* monoclinic Y₂Ni₂Ga₃ (C2/m): r²SCAN lattice constant a 10.11 Å, lattice constant b 4.006 Å, lattice constant c 6.773 Å, density 6.848 g/cm³, mean distance to the nearest neighbour 2.558 Å, β of the conventional cell 116.9 °
* Ru2SiGe (Fm-3m): rev-vdW-DF2 density of states within about 0.4 eV of the Fermi level 0.214 states/eV per atom
* Ga4Se3S (P63mc), +2.4% uniaxial strain along [1-100], other dimensions held: HSE06+D3(BJ) calculated smallest direct gap 1.742 eV
* tetragonal In₈N₇Sb (P4̄m2): PET-OMAD-S (machine-learned potential) (remark: without LO-TO splitting) highest zone-center phonon 535 cm-1
* CeP5 (P21/m): BEEF-vdW (remark: doubtful) formation energy -0.5 eV/atom
* trigonal Al₆P₃AsSb₂ (P3m1), same cell size and shape as Ga₆P₃AsSb₂: PET-MAD-S 1.6 (machine-learned potential) bulk modulus 70 GPa
* C13H9BrN2O2Se (P21/c): r²SCAN+D3(BJ) calculated band gap 1.7 eV
* rhombohedral NaLi₅S₆ (R32): vdW-DF (remark: doubtful: it includes the strain energy of another functional's geometry) formation energy -1.1 eV/atom
* trigonal Ni₈AuInSn₂ (P3m1): HSE volume 13 Å³/atom
* monoclinic K₂TlInSb₂ (Cm): PET-MAD-S 1.6 (machine-learned potential) bulk modulus 20 GPa
* cubic elemental iron (Fm3̄m): r²SCAN (remark: doubtful) volume 12 Å³/atom [experiment: volume = 11.58 Å³/atom (diffraction)]
* rhombohedral PbHfS₃ (R3̄c): RPA@r²SCAN energy relative to the Pm-3m structure -156.7 meV/atom
* tetragonal LiAgCrO₄ (I4̄), ε_[001] = +2.4%, uniaxial: HSE volume 15 Å³/atom
* monoclinic C₁₂H₈AgN₅O₃ (C2), under 1.5 GPa: HSE06+D3 longest distance from Ag to its first shell of neighbours 2.212 Å, change in volume -8.619 %
* triclinic C₁₀H₂₄Cu₂N₄O₈ (P1̄), under 2 GPa: r²SCAN+D3(BJ) (remark: not the ground state; doubtful: two programs disagree under rVV10) electron effective mass 4.75 m_e
* tetragonal CuPt₄Ni₃ (I4/mmm): r²SCAN+rVV10 density of states within about 0.2 eV of the Fermi level 0.826 states/eV per atom, spin polarisation near the Fermi level -55.84 %, largest spin moment on one atom 1.004 μB
* orthorhombic Mn₃P (Cmcm), ε_[010] = -0.8%, uniaxial: GGA-PBEsol density of states within about 0.2 eV of the Fermi level 0.890 states/eV per atom, spin polarisation near the Fermi level -20.52 %, largest spin moment on one atom 1.748 μB, energy relative to the unstrained cell 0.743 meV/atom, uniaxial stress, positive in tension -2.508 GPa
* orthorhombic Ca₂In (Cmc2₁): r²SCAN formation energy -0.3 eV/atom
* RbYbS2 (P63/mmc): HSE (remark: 4f levels left out) calculated smallest direct gap 4.168 eV, shear modulus (Hill average) 29.77 GPa, Young's modulus (Hill average) 74.00 GPa, elastic constant C11 92.99 GPa, elastic constant C12 29.28 GPa, elastic constant C13 24.51 GPa
* monoclinic Li₂CuTaS₄ (Pc): r²SCAN density 3.885 g/cm³, mean distance to the nearest neighbour 2.327 Å, lattice constant a 6.338 Å, lattice constant b 6.663 Å, lattice constant c 10.05 Å, β of the conventional cell 128.8 °
* Ga4SbAs3 (Cm), +1.5% uniaxial strain along [001]: HSE volume 25 Å³/atom
* vacancy-ordered double perovskite cesium hexabromotellurate(IV): GGA-PBEsol shear modulus (Hill average) 6.47 GPa, Young's modulus (Hill average) 16.38 GPa, elastic constant C11 18.13 GPa, elastic constant C12 8.37 GPa, elastic constant C44 7.82 GPa
* tetragonal ordered LiMg₀.₅Cd₀.₅Sb (P4̄m2): HSE calculated smallest direct gap 1.592 eV, hole mass (harmonic mean over directions) 0.208 m_e
* SnCdSSe (P2/m), -2.4% biaxial strain in the (001) plane: GGA-PBEsol energy relative to the unstrained cell 7.295 meV/atom, mean in-plane stress, positive in tension -2.146 GPa